Calculated properties

Task: estimate the r2SCAN meta-GGA result for Na$_2$CaZrO$_4$ [C2/m, No. 12].
Answer: calculated band gap 4.16 eV

Task: estimate the r2SCAN meta-GGA result for CsCl-type cesium iodide (at 3 GPa).
Answer: calculated band gap 4.37 eV
When CsI (Pm-3m) at ambient pressure is measured, the band gap is 6.2 eV.

Task: estimate the HSE06@PBE result for sodium tellurite [Pma2, No. 28] (-0.75% uniaxial strain along [100]).
Answer: calculated band gap 3.61 eV

Task: estimate the GGA-PBE result for In$_5$GaBi$_6$ [P-4m2, No. 115].
Answer: calculated band gap 0.00 eV

Task: estimate the r²SCAN+rVV10 result for In$_3$PAs$_2$ [C222$_1$, No. 20].
Answer: calculated band gap 0.36 eV
Experimentally, In3PAs2 (alloy, F-43m) has a band gap of 0.7 eV (0 K, transmission edge and photoluminescence).

Task: estimate the HSE06 hybrid DFT result for aluminum niobate [P-4m2, No. 115] (at 12 GPa).
Answer: calculated band gap 3.83 eV

Task: estimate the GW (G0W0 from PBE) result for HfPtSi [F-43m, No. 216] (+3% uniaxial strain along [001]).
Answer: calculated band gap 1.49 eV

Task: estimate the r2SCAN meta-GGA result for lead selenide [Cmcm, No. 63] (on the lattice of PbS) (remark: doubtful).
Answer: calculated band gap 0.74 eV
In experiments on unstrained PbSe (cubic, Fm-3m), the band gap is 0.28 eV (298 K).

Q: What does RPBE give for Co$_3$NiSi$_8$ [C2/m, No. 12] (-1.5% biaxial strain in the (100) plane)?
A: The calculated band gap is 0.00 eV.

Task: estimate the HSE06@PBE result for K$_3$Cl$_2$I [P-6m2, No. 187].
Answer: calculated band gap 4.45 eV

Q: What does GGA-PBE give for ordered Ba$_{0.5}$Sr$_{0.5}$ZrO$_3$ [Fm-3m, No. 225] (on the lattice of BaSrTi2O6)?
A: The calculated band gap is 3.45 eV.

Task: estimate the PBE0@PBE result for SnPtS$_4$ [C2/m, No. 12] (+2% biaxial strain in the (100) plane, other dimensions held).
Answer: calculated band gap 1.79 eV

Q: What does RPBE give for IrPt$_7$ [Cmmm, No. 65] (-1.5% biaxial strain in the (001) plane)?
A: The calculated band gap is 0.00 eV.

Q: What does rev-vdW-DF2 give for TaW3S7Se [P3m1] (+3% biaxial strain in the (0001) plane, other dimensions held)?
A: The calculated band gap is 0.00 eV.

Q: What does r2SCAN meta-GGA give for ordered ZnS$_{0.75}$Te$_{0.25}$ [P3m1, No. 156]?
A: The calculated band gap is 0.77 eV.

Task: estimate the DFT-LDA result for double perovskite Sr$_2$VMoO$_6$ (remark: not the ground state; doubtful).
Answer: calculated band gap 0.00 eV

Task: estimate the PBE+D3(BJ) result for ordered InGa$_{0.5}$Al$_{0.5}$O$_3$ [Cm, No. 8].
Answer: calculated band gap 1.32 eV

Q: What does GGA-PBEsol give for RbAgO [I4/mmm, No. 139]?
A: The calculated band gap is 1.47 eV.

Q: What does HSE06 hybrid DFT give for Cu2GaScO4 [P-3m1]?
A: The calculated band gap is 2.54 eV.

Task: estimate the PBE+D3(BJ) result for BiVSe$_4$ [P-6m2, No. 187] (+4.5% shear strain between [11-20] and [0001]).
Answer: calculated band gap 0.00 eV

Q: What does PBEsol+U give for ordered Na$_{0.5}$Li$_{0.5}$LaSn$_2$O$_6$ [Pm, No. 6]?
A: The calculated band gap is 2.15 eV.

Q: What does GGA-PBE give for PtAgPb [Imma]?
A: The calculated band gap is 0.00 eV.

Q: What does GGA-PBEsol give for CsVBr$_3$ [P6$_3$/mmc, No. 194] (+3% biaxial strain in the (0001) plane)?
A: The calculated band gap is 0.19 eV.

Q: What does optB86b-vdW give for FeNi [R-3m, No. 166]?
A: The calculated band gap is 0.00 eV.

Q: What does HSE03 give for Ba$_3$Cd$_2$Sb$_4$ [C2/m, No. 12] (+2% uniaxial strain along [010]) (remark: doubtful: the step to a band edge, which was taken from another method's bands, may not hold here)?
A: The calculated band gap is 0.00 eV.

Task: estimate the GGA-PBEsol result for Ni$_8$CAs [P4/mmm, No. 123].
Answer: calculated band gap 0.00 eV

Task: estimate the HSEsol result for GeC$_7$ [P-43m, No. 215] (-1% biaxial strain in the (001) plane).
Answer: calculated band gap 3.19 eV

Task: estimate the r2SCAN meta-GGA result for HfRe2 [P63/mmc] (-0.75% biaxial strain in the (0001) plane).
Answer: calculated band gap 0.00 eV
As measured, unstrained HfRe2 (C14, P63/mmc) has a band gap of 0 eV (a metal, no gap).

Task: estimate the GGA-PBE result for ordered Mg$_{0.25}$Hg$_{0.75}$Se [Pm, No. 6].
Answer: calculated band gap 0.00 eV

Task: estimate the GGA-PBEsol result for lanthanum scandate [P3m1, No. 156] (at 3 GPa).
Answer: calculated band gap 3.57 eV
As measured, LaScO3 (Pnma) at ambient pressure has a band gap of 6.0 eV (onset of optical conductivity).

Task: estimate the HSE06@PBE result for hexagonal zinc sulfide (+1.5% biaxial strain in the (10-10) plane, other dimensions held).
Answer: calculated band gap 3.25 eV
In the lab, unstrained ZnS (P63mc) shows a band gap of 3.87 eV.

Task: estimate the PBE+D3 result for tin disulfide [Fd-3m, No. 227].
Answer: calculated band gap 1.14 eV
In experiments on SnS2 (2H polytype, hexagonal layered, P-3m1), the band gap is 2.48 eV (single crystal, 0 K, FTIR optical absorption).